rock-salt ScN (Fm-3m) by PBE => V/N 11 Å3/atom [measured: volume = 10.94 Å³/atom (diffraction)]
InGaAl2N4 (I-4, #82) by PBEsol => lowest ω_opt(Γ) (< 0 if imaginary) 174.9 cm-1, orientationally averaged electronic relative permittivity εr,∞ 5.685
MgZn2Te3 (P63mc, #186) by PBE+D3(BJ) => V/N 30 Å3/atom
NaLiMn2O4 (P2) by PBEsol => total magnetic moment per atom 0.0 μB/atom